C14H10N2 (P2_1/c, monoclinic), at 2 GPa by SCAN+rVV10 -> cell volume per atom 8.0 Å^3/atom; vs measured: C14H10N2 (P21/c) at ambient pressure: volume 9.51 Å³/atom (296 K, diffraction)
Sr2UPbO6 (Fm-3m) by PBEsol -> cell volume per atom 17.2 Å^3/atom
Pb3 S1 Se1 Sn1 Te2 (Pm, monoclinic), Pm order with 20% unlike pairs by WC (remark: doubtful: it includes the strain energy of another functional's geometry) -> energy relative to the Pm ordering with 40% unlike pairs -4.447 meV atom⁻¹
high-temperature hexagonal barium aluminum oxide by HSE06 -> calculated minimum direct energy gap 5.771 eV; vs measured: BaAl2O4 (P63): optical gap 6.5 eV (roughly, at 10 K, by ultraviolet excitation spectroscopy, on a powder)
SnPtS2Te2 (Imm2), +2% uniaxial strain along [010], other dimensions held by PBEsol -> D(E) averaged from about 0.4 eV below to about 0.4 eV above EF 0.290 states/eV per atom, energy relative to the unstrained structure 1.499 meV atom⁻¹, applied uniaxial stress (σ > 0 for tension) 0.968 GPa
LaCuP (P63/mmc) by PET-OMAD-S (machine-learned potential) -> cell volume per atom 19.2 Å^3/atom
Li1 Rh1 Sn1 Ti1 (F-43m, cubic), on the lattice of LiZrRhSn by r2SCAN -> elastic constant C44 61.50 GPa, polycrystalline Poisson's ratio ν (Hill average) 0.278, longitudinal wave velocity of the polycrystalline aggregate 4.739 km s⁻¹, speed of sound (shear waves, polycrystal) 2.626 km s⁻¹, Debye characteristic temperature from elastic data 340.2 K
Ca2 Cl6 Mn1 (R-3, rhombohedral) by r²SCAN+rVV10 -> me* 2.66 m_0
Co1 Ge2 Ni1 Ti2 (Pmc2_1, orthorhombic) by PET-OMat-S (machine-learned potential) -> formation enthalpy -0.64 eV per atom
Ag1 H6 Ir1 Li2 (P-3m1, trigonal), +1% biaxial strain in the (0001) plane, other dimensions held by HSE06+BSE -> binding energy of the lowest zero-momentum exciton 0.539 eV, EX (lowest bright state) 3.291 eV, BSE refractive index at 589 nm 2.170
Cu9 Ni1 (Cm, monoclinic), -3% uniaxial strain along [001], other dimensions held by MEAM (force field) -> energy relative to the unstrained structure 7.271 meV atom⁻¹, applied uniaxial stress (σ > 0 for tension) -6.855 GPa
ordered Cs0.5Na0.5ZnP (P4mm, tetragonal) by PBEsol -> me* 0.17 m_0
ZrRuCoGe (F-43m) by PET-OMat-S (machine-learned potential) -> lowest zone-center optical phonon frequency (negative if imaginary) 169.6 cm⁻¹
BaCaSnBiO6 (F-43m) by OFR2 -> D(E) averaged from about 0.2 eV below to about 0.2 eV above EF 0.105 states/eV per atom
NbMo3Se7Te (P3m1) by GFN1-xTB (tight binding) -> cell volume per atom 19.3 Å^3/atom
Ag2 Hg1 S2 Se2 Si1 (Fmm2, orthorhombic) by TASK -> hole eff. mass (directional harmonic avg.) 0.723 m_0
Ba3 O1 S2 (P-3m1, trigonal), P3m1 order with 17% unlike pairs by LDA (VWN) (remark: doubtful: it includes the strain energy of another functional's geometry) -> energy relative to the P-3m1 ordering with 33% unlike pairs -0.854 meV atom⁻¹
Al2 K1 O6 Ta1 (R-3, rhombohedral) by r2SCAN -> cell volume per atom 12.1 Å^3/atom
distrontium stannate (P4_2/ncm, tetragonal), +2.4% biaxial strain in the (001) plane by HSE06 -> calculated minimum direct energy gap 4.333 eV; vs measured: unstrained Sr2SnO4 (Cmce): optical gap 4.6 eV (roughly, at an unstated temperature, by optical absorption)
CoNi5Cu10 (Cmmm) by MACE-MPA-0 (machine-learned potential) -> cell volume per atom 11.6 Å^3/atom
nickel(II) pyrovanadate (C2/c, monoclinic) by EV93 (remark: not the ground state) -> max. atomic spin moment ms 1.571 Bohr magnetons
hcp platinum (P6_3/mmc, hexagonal) by r2SCAN -> cell volume per atom 15.5 Å^3/atom; vs measured: Pt (Fm-3m): volume 15.09 Å³/atom (diffraction)
S4 Sn1 V1 (R3m, rhombohedral) by PBEsol+DMFT -> calculated bandgap 0.00 eV
SiTe2 (I4/mcm), at 3 GPa by HSE06 -> calculated bandgap 0.00 eV